| compound | space group | case | method | remark | result | observed |
|---|---|---|---|---|---|---|
| MnZr₅Si₃ | P-62m | - | DFT-r2SCAN | - | D_calc 5.96 g/cm³; E_compound − E_competing phases 208 meV per atom; crystal binding energy relative to isolated atoms 5.68 eV/atom; DOS(EF) 0.38 per eV per atom | - |
| CoNi2OsRhIr2Pt3 | P4mm | - | DFT-PBEsol | - | bulk modulus K 295 GPa | - |
| MoTa₂C₃ | Immm | - | DFT-r2SCAN | - | V/N 10.9 Å3/atom | - |
| SrAlTaO5 | C2/c | - | DFT-HSE06 | - | net magnetization 0.00 Bohr magnetons per atom | - |
| Sr₂Ca₇O₁₈H₁₆ | C2/m | - | r2SCAN+rVV10 | - | EST(h⁺) 1.35 eV; self-trapped hole level depth 2.82 eV | - |
| π-SnS | P213 | - | r2SCAN+rVV10 | - | V/N 25.1 Å3/atom | SnS (Pnma): volume 24.54 Å³/atom (diffraction) |
| Rh2Pt6P3 | I41md | - | DFT-r2SCAN | - | formation enthalpy -0.47 eV/atom | - |
| KZr2Ir3Pd2Al2SbAs | P3m1 | - | DFT-r2SCAN | - | D_calc 9.09 g/cm³; E_compound − E_competing phases 85 meV per atom; crystal binding energy relative to isolated atoms 5.41 eV/atom; DOS(EF) 0.26 per eV per atom | - |
| Ti₃Hf₆C₂N₆ (2-1-12) surface | P-31m | - | DFT-r2SCAN | - | γ_surf 1.67 J m⁻² | - |
| PtCa₂ (001) surface | Pnma | - | DFT-r2SCAN | - | WF 2.82 eV | - |
| AlNi₄Si₃ (11-23) surface | R3 | slab: large | BEEF-vdW, on RPBE's structures | - | Cl adsorption energy (BEEF-vdW) -1.33 eV; OH adsorption energy (BEEF-vdW) -0.98 eV; ΔΔE_ads(Cl − OH) from DFT with BEEF-vdW -0.35 eV | - |
| PdBaLi (001) surface | P4/nmm | - | DFT-r2SCAN | - | WF 2.21 eV | - |
| Bi₂Si₂O₇ (110) surface | C2/m | - | DFT-PBEsol | - | γ_surf 0.63 J m⁻² | - |
| CoScSi | P4/nmm | - | DFT-r2SCAN | the magnetic order is undecided | highest magnetic moment on any atom 0.21 μ_B; μ0M 0.00 T; modulus of the electron spin polarization P(EF) 0.00 %; energy of the lowest non-ferromagnetic order relative to the ferromagnetic state -0.4 meV per magnetic atom | - |
| Mo₃₆N₁₉ | C2/m | - | DFT-r2SCAN | - | net magnetization 0.00 Bohr magnetons per atom | - |
| Ruddlesden-Popper HfSr₂O₄ (110) surface | - | - | DFT-r2SCAN | - | γ_surf 1.07 J m⁻² | - |